crystal; symmetry; system; method; remark; computed band gap [eV]; expt.
PtPdAgIn; Pmmm; -; HSEsol; -; 0.00; -
Al5GaP5As; Cm; biaxial ε∥ = +1%, (001) plane; HSE06; -; 2.16; -
Na2GeMoN4; I-4; uniaxial [001] strain of -1.6%; M06; -; 3.76; -
zinc-blende MgSe; F-43m; -; r2SCAN; -; 3.34; band gap 4.05 eV (zinc blende, 300 K)
InHg2CuSe4; I-4; biaxial ε∥ = -0.5%, (001) plane; r2SCAN+D3(BJ); -; 0.00; -
Nb3Ta2CN4; P3m1; lattice parameters set to Ta2W3CN4 values; HSE06; -; 0.00; -
C15 Cr2Ti; -; -; HISS; -; 0.00; -
CdMnTe2; P-4m2; -; HSE06; -; 1.60; CdMnTe2 (alloy, F-43m): band gap 2.1 eV (293 K, optical absorption edge)
Au2ScHgSi2; P-6m2; -; M06-SX; -; 0.00; -
CrRb2Br4; I4/mmm; -; HSE06; doubtful; 0.82; -
MgCu2SiSeTe3; Cm; -; HSE06; -; 1.65; -
AgPd3Hf2; P4mm; uniaxial [001] strain of +1%; PBEsol; -; 0.00; -